Simulation summary

formula	symmetry	system	experiment	method	remark	result
MoVTaP3	Cm, no. 8	-	-	DFT-PBEsol	-	enthalpy of formation -0.9 eV per atom
CsHSe	Ama2, no. 40	-	-	DFT-PBEsol	-	me* 0.33 m_0
Sn2Ru2Ba	I4/mmm, no. 139	-	-	DFT (r2SCAN)	-	calculated electronic band gap 0.0 eV
NaMg4SbBi2	P4/mmm, no. 123	-	-	DFT (r2SCAN)	-	lowest optical phonon frequency at Γ (imaginary shown as negative) -40.96 cm-1
SrFeCoSi2	I-4m2	+0.75% biaxial strain in the (001) plane	-	PET-OMat-S (machine-learned potential)	without LO-TO splitting	maximum zone-center phonon frequency (no LO-TO splitting) 398 cm-1
BaSrSi4	Immm	-	-	DFT (r2SCAN)	-	enthalpy of formation -0.4 eV per atom
SrLaGa4	I-4m2	on the lattice of SrLaSi4	-	hybrid DFT (HSE06)	-	calculated electronic band gap 0.0 eV
CsLiZnO2	I-4m2	-	-	MACE-MPA-0+D3(BJ) (machine-learned potential)	-	average volume per atom 15 A^3/atom
TiRh5	Cmmm	at 10 GPa	-	PET-MAD-S 1.6 (machine-learned potential)	without LO-TO splitting	maximum zone-center phonon frequency (no LO-TO splitting) 268 cm-1
TlAgGeSe4	I-4, no. 82	at the lattice parameters of AgInGeSe4	-	PBEsol0	-	calculated minimum direct energy gap 1.677 eV
TiZrTe4	C2/m, no. 12	-	-	DFT (LDA)	without LO-TO splitting	maximum zone-center phonon frequency (no LO-TO splitting) 253 cm-1
Ba2BN2I	R-3m, no. 166	-	-	PET-OMAD-S (machine-learned potential)	-	stiffness matrix element C11 60.87 GPa; stiffness matrix element C12 32.34 GPa; stiffness matrix element C13 24.37 GPa; stiffness matrix element C33 54.42 GPa; stiffness matrix element C44 -4.01 GPa
As4SeS3Br4	Cm, no. 8	-	-	DFT (LDA)	-	enthalpy of formation -0.5 eV per atom
Ta2CN	P-3m1	-	-	DFT (LDA)	-	calculated electronic band gap 0.0 eV
BaLaNi2Ru2Ge4	C222	-	-	hybrid DFT (HSE06)	-	density of electronic states g(E) within roughly 0.2 eV on either side of the Fermi level 0.371 states/eV per atom
Ga3CuSc2	P3m1, no. 156	-	-	hybrid DFT (HSE06)	-	density of electronic states g(E) within roughly 0.2 eV on either side of the Fermi level 0.167 states/eV per atom
Mo5W3	P-4m2, no. 115	-	-	r2SCAN+SOC	doubtful: the average over energy may be far from the value at the Fermi level itself, and can even change the other way	density of electronic states g(E) within roughly 0.2 eV on either side of the Fermi level 0.490 states/eV per atom
CuMn5	Cmmm, no. 65	-	-	DFT-PBEsol	doubtful	volumetric mass density 8.646 g cm⁻³; mean nearest-neighbour distance 2.471 Å; a-axis length 3.534 Å; unit-cell parameter b 10.58 Å; lattice parameter c 3.474 Å; mean Cu-site bond distance (CN = 12) 2.486 Å
Tl3Fe	P4_2/mnm, no. 136	-	-	optB88-vdW	-	density of electronic states g(E) within roughly 0.4 eV on either side of the Fermi level 0.616 states/eV per atom; spin polarization around the Fermi energy -6.96 %; largest on-site spin moment 2.412 μ_B
Pd2CoCr	P4/mmm, no. 123	-	-	HISS	doubtful: it relaxed to a cell whose proportions differ from the given one's by over 8%	shear sound speed (polycrystalline) 1.891 km s⁻¹; θD from elastic constants 258.5 K
BAl3N3P	Amm2, no. 38	-	-	DFT (r2SCAN)	-	average volume per atom 11 A^3/atom
TlK2CsCl4	P2/m, no. 10	-	-	MACE-MPA-0 (machine-learned potential)	-	B0 17 GPa
Ba2GeS4	P2_1/m, no. 11	-	Ba2GeS4 (Pnma): volume 26.92 Å³/atom (diffraction)	hybrid DFT (HSE06)	-	average volume per atom 28 A^3/atom
Ca2Ga3	Immm	-	-	MACE-MPA-0 (machine-learned potential)	-	B0 38 GPa
LuAlO3	P21/m	-	-	SCAN	doubtful: it includes the strain energy of another functional's geometry	enthalpy of formation -3.6 eV per atom
PbSnSSe	R3m	at 1.5 GPa	-	TASK	-	calculated electronic band gap 0.5 eV
Zn2SSe	R3m	-1% biaxial strain in the (0001) plane	-	r2SCAN-L	-	strain-induced change in total energy 2.217 meV per atom; average in-plane stress (tensile positive) -1.459 GPa
BiBeLi	P6_3mc, no. 186	-	-	PET-OMAD-S+D3(BJ) (machine-learned potential)	-	G_VRH 44.59 GPa; Hill-averaged Young's modulus 106.0 GPa; stiffness matrix element C11 122.2 GPa; stiffness matrix element C12 36.39 GPa; stiffness matrix element C13 18.28 GPa; stiffness matrix element C33 121.9 GPa
SnSiC	P-3m1	-	-	DFT-PBEsol	-	stiffness matrix element C33 229.1 GPa; stiffness matrix element C44 23.41 GPa; Poisson's ratio νH in the Hill approximation 0.295; longitudinal wave speed cL in a polycrystal 5.642 km s⁻¹; shear sound speed (polycrystalline) 3.044 km s⁻¹; θD from elastic constants 388.4 K
Ga4N3P	Cm, no. 8	-	-	DFT (r2SCAN)	-	θD from elastic constants 550.0 K
Au5AgSi	P4/mmm	-	-	DFT-PBEsol	doubtful	density of electronic states g(E) within roughly 0.2 eV on either side of the Fermi level 0.338 states/eV per atom
TaAu3Se2Te2	Cmm2, no. 35	-	-	DFT-PBEsol	-	shear sound speed (polycrystalline) 1.434 km s⁻¹; θD from elastic constants 155.9 K